Simulation summary

[PET-MAD-S 1.6 (machine-learned potential)] Cu4ZnCdSn2S8 [C2]: bulk modulus = 70 GPa
[PET-OMat-S (machine-learned potential)] Hf₄InGaC₂ [C2/m, no. 12]: bulk modulus = 134 GPa
[SevenNet-l3i5 (machine-learned potential)] Cu₄TlIn₃Te₈ [C2, no. 5]: bulk modulus = 43 GPa
[SevenNet-0 (machine-learned potential)] Ba₂In₂AsP [Pmn2₁, no. 31]: bulk modulus = 30 GPa
[PBEsol] LaPdAuAg [R3m, no. 160]: bulk modulus = 87 GPa
[r2SCAN] CuI₂Cl [P2₁/m, no. 11]: bulk modulus = 20 GPa
[SevenNet-l3i5 (machine-learned potential)] Ta4MnSi [P4/mcc]: bulk modulus = 195 GPa
[r2SCAN] Cs₃AgO [P6₃/mmc, no. 194]: bulk modulus = 8 GPa
[HSE06] Sr₂Cu₃Ga₄Ge [P-4m2, no. 115]: bulk modulus = 62 GPa
[PBEsol] SrPb3 [Pm-3m]: bulk modulus = 42 GPa
[MACE-MPA-0 (machine-learned potential)] MgCd₂Sn₂Se₅ [R3m, no. 160]: bulk modulus = 53 GPa
[rVV10] GaAl₂Te₃ [C2/m, no. 12]: bulk modulus = 24 GPa
[PET-OMat-S (machine-learned potential)] MgGaAlS₃Te [P1, no. 1]: bulk modulus = 36 GPa
[PET-OMat-S (machine-learned potential)] Ag₂HgBr₄ [I-4, no. 82]: bulk modulus = 10 GPa
[MACE-MPA-0 (machine-learned potential)] Mn₂CrGeN [I4/mcm, no. 140] (remark: doubtful): bulk modulus = 126 GPa
[PBEsol] Sn₄GeTe₅ [I4, no. 79]: bulk modulus = 44 GPa [experimental value: Sn0.8Ge0.2Te (alloy, Fm-3m): bulk modulus = 36.89 GPa (diamond-anvil synchrotron X-ray diffraction at room temperature)]